Simulation summary

formula; space group; system; theory; result; measured
diamond-cubic Ge (001) surface; -; H-terminated 8.6 Å slab; SevenNet-0 (machine-learned potential); γ (relative to bulk and molecular H2) 0.368 J/m2; -
ordered Ge0.75Sn0.25; P3m1, No. 156; -; DFT (PBE); "unit-cell edge length a 4.220 angstrom; unit-cell parameter c 6.969 angstrom"; -
NbC; P63/mmc; -; DFT (PBEsol); volume per atom 11 A^3/atom; NbC (Fm-3m): volume 11.16 Å³/atom (diffraction)
PbGe3; P-4m2; neutral Pb vacancy, 32-atom cell, Ge-rich; DFT-LDA; E_f 2.2 eV; -